DFT results

* PtScMg (Cmcm, orthorhombic), -1.5% equibiaxial strain in (001): PET-OMat-S (machine-learned potential) V/N 19 Å^3/atom
* Sr2Se3 (I41md): HISS+SOC computed E$_{g}$ 1.7 eV
* LiHSe (R3m): DFT-r2SCAN (remark: doubtful: it relaxed to a cell whose proportions differ from the given one's by over 8%) V/N 19 Å^3/atom
* AlBN$_{2}$ (Pmc2$_{1}$, orthorhombic), -2.4% equibiaxial strain in (100): optPBE-vdW V/N 8 Å^3/atom
* BaAl2SnO6 (R-3): DFT-r2SCAN effective mass of electrons 0.47 m0
* L10 manganese aluminum, -2.4% biaxial strain parallel to (110), zero out-of-plane strain: SevenNet-l3i5 (machine-learned potential) (remark: without LO-TO splitting) highest Γ-point phonon frequency 343 1/cm
* orthorhombic BaNiO2 (Cmcm), +3.6% shear strain between [001] and [010]: rigid-ion Morse (force field) (remark: doubtful: it relaxed to a cell whose proportions differ from the given one's by over 8%) elastic strain energy 2.240 meV per atom, tangential stress 1.165 GPa
* TiP-type zirconium monoarsenide (P6$_{3}$/mmc, hexagonal), sheared by +5.4% between the [11$\bar{2}$0] and [0001] axes: DFT-HSE06 computed E$_{g}$ 0.0 eV [expt.: unstrained ZrAs (P63/mmc): band gap = 0 eV (metallic, no gap)]